DFT results

crystal; symmetry; functional; bulk modulus [GPa]; experimental value
cubic InN; -; revPBE; 108; InN (P63mc): bulk modulus = 126 GPa (powder)
In3PAsSb; P3m1; PET-OMAD-S (machine-learned potential); 52; -
orthorhombic Mg3CdSSeTe2; Pmm2; PET-MAD-S 1.6+D3(BJ) (machine-learned potential); 45; -
hexagonal TaNbCP; P-6m2; PBE; 177; -
rhombohedral Ga7P4Sb3; R3; PET-OMAD-S (machine-learned potential); 64; -
trigonal CoPdNi; P-3m1; PET-OMat-S (machine-learned potential); 181; -
CuAu-ordered InGaP2; P-4m2; PBE; 67; -
monoclinic HfWO4; P21; PBEsol; 258; -